DFT results

Task: estimate the Hartree-Fock result for Cu2CdSnTe4 (space group I-42m) (+3% uniaxial strain along [110], other dimensions held) (remark: doubtful).
Answer: computed energy gap 5.98 eV

Q: What does HSE06 give for SrAgAsS4 (space group I-4)?
A: The E_form is -0.70 eV per atom.

Q: What does r²SCAN give for Y₆As₂SbBi₃ (space group C2/m)?
A: The cell volume per atom is 28.9 Å3/atom.

Q: What does PET-OMAD-S (machine-learned potential) give for NiCuAl₂ (space group P4/mmm)?
A: The cell volume per atom is 12.3 Å3/atom.

Q: What does HSE06 give for HfFeRhAl (space group F4̄3m)?
A: The computed smallest direct gap is 1.095 eV.

Task: estimate the r²SCAN result for Pd₆FeAl₂ (space group Fmmm).
Answer: E_form -0.58 eV per atom

Task: estimate the r²SCAN result for LaYO₃ (space group P3m1).
Answer: cell volume per atom 15.0 Å3/atom

Q: What does MACE-MPA-0 (machine-learned potential) give for AgAlTiO₄ (space group I4̄)?
A: The elastic tensor component C44 is 13.47 GPa, the ν (Hill average) is 0.320, the vL (polycrystal) is 4.117 km/s, the speed of sound (shear waves, polycrystal) is 2.120 km/s and the θD from elastic constants is 279.9 K.

Q: What does WC give for LaGe₄C₄ (space group P6̄m2)?
A: The computed energy gap is 0.00 eV.

Task: estimate the SevenNet-0 (machine-learned potential) result for LaIrPdSb₂ (space group P4/nmm).
Answer: modulus of rigidity (Hill average) 12.90 GPa, aggregate Young's modulus Y (VRH) 37.33 GPa, elastic tensor component C11 137.6 GPa, elastic tensor component C12 92.31 GPa, elastic tensor component C13 112.1 GPa and elastic tensor component C33 152.7 GPa

Q: What does GGA-PBEsol give for HfPtO₄ (space group I4₁md)?
A: The cell volume per atom is 11.7 Å3/atom.

Task: estimate the TM result for TiCoGe (space group P6̄2m).
Answer: magnetization M 0.10 μB per atom

Q: What does LDA+U give for Ba2ZrTiO6 (space group P4/mmm)?
A: The cell volume per atom is 13.4 Å3/atom.

Task: estimate the GGA-PBEsol result for LiBiO₃ (space group R3c).
Answer: lowest optical phonon frequency at Γ (imaginary shown as negative) 153.1 cm-1

Q: What does r²SCAN give for Rh₅Sn₃ (space group Cmmm) (-3.6% (001) biaxial strain) (remark: doubtful)?
A: The strain-induced change in total energy is 41.62 meV/atom.

Q: What does optB86b-vdW give for CoNi₇ (space group Fm3̄m)?
A: The magnetization M is 0.75 μB per atom.

Task: estimate the MS-B86bl result for MgSnAs₂ (space group Cm).
Answer: average DOS within approximately ±0.2 eV of the Fermi level 0.070 states/eV per atom

Q: What does DD-r²SCANH give for SbNO₂F₆ (space group Cmmm) (at 8 GPa)?
A: The computed energy gap is 9.53 eV.

Task: estimate the GGA-PBEsol result for Cd₄Hf₃SnO₁₂ (space group P1̄) (-1.5% uniaxial deformation along [001]).
Answer: cell volume per atom 12.2 Å3/atom

Task: estimate the GGA-PBEsol result for Hf₄ZnGaN₂ (space group P6̄m2) (+2% uniaxial deformation along [112̄0]).
Answer: average DOS within approximately ±0.2 eV of the Fermi level 0.305 states/eV per atom, strain-induced change in total energy 4.169 meV/atom and applied uniaxial stress (σ > 0 for tension) 4.590 GPa

Task: estimate the GGA-PBEsol result for InGa₃AsBi₃ (space group Amm2) (lattice parameters set to InGa₃AsSb₃ values).
Answer: compression modulus 63 GPa

In experiments on Ti2S (Pnnm), the volume is 14.72 Å³/atom (diffraction).
Q: What does PET-MAD-S 1.6 (machine-learned potential) give for Ti₂S (space group P6₃/mmc)?
A: The cell volume per atom is 16.1 Å3/atom.

Q: What does r²SCAN+D3(BJ)-ATM give for C₄H₁₂F₄O₂Se₂Sn₂ (space group P1̄) (-2.4% uniaxial deformation along [100])?
A: The harmonic average of the effective mass of holes over crystal directions is 2.441 mₑ.

Task: estimate the EAM (force field) result for Fe₃Co₃Pd₄ (space group P3m1).
Answer: cell volume per atom 12.9 Å3/atom

Task: estimate the GGA-PBEsol result for PtCo₄Al₅ (space group P4/m).
Answer: E_form -0.65 eV per atom

Task: estimate the PET-OMat-S (machine-learned potential) result for CrHfPt₆ (space group P4/mmm).
Answer: elastic tensor component C44 113.7 GPa, ν (Hill average) 0.317, vL (polycrystal) 4.267 km/s, speed of sound (shear waves, polycrystal) 2.207 km/s and θD from elastic constants 293.6 K

Task: estimate the rSCAN result for PbSnS₂ (space group Amm2) (+1% (001) biaxial strain).
Answer: harmonic average of the effective mass of holes over crystal directions 0.223 mₑ

Task: estimate the r²SCAN result for NaLaTi₂O₆ (space group P4/mmm) (at 2.5 GPa).
Answer: cell volume per atom 11.6 Å3/atom

Task: estimate the r²SCAN result for LaIrAs (space group I41md) (-1.5% uniaxial strain along [100]) (remark: doubtful: the average over energy may be far from the value at the Fermi level itself, and can even change the other way).
Answer: average DOS within approximately ±0.2 eV of the Fermi level 0.525 states/eV per atom

Task: estimate the r²SCAN result for Y₂Ag₄In₃ (space group P3̄m1).
Answer: density 8.142 g/cm³, mean nearest-neighbour (NN) spacing 2.952 Å, cell length a 4.929 Å, unit-cell parameter c 9.245 Å and average Ag-site bond length (first coordination sphere) 3.101 Å

Task: estimate the GGA-PBEsol result for ordered Ga₀.₃₇₅Al₀.₆₂₅P₀.₈₇₅As₀.₁₂₅ (space group R3m) (+1.5% (0001) biaxial strain) (remark: doubtful).
Answer: conduction-band effective mass 0.36 mₑ

Q: What does PBEsol+SOC give for Y3CoZn2 (space group P4/mmm)?
A: The magnetization M is 0.07 μB per atom.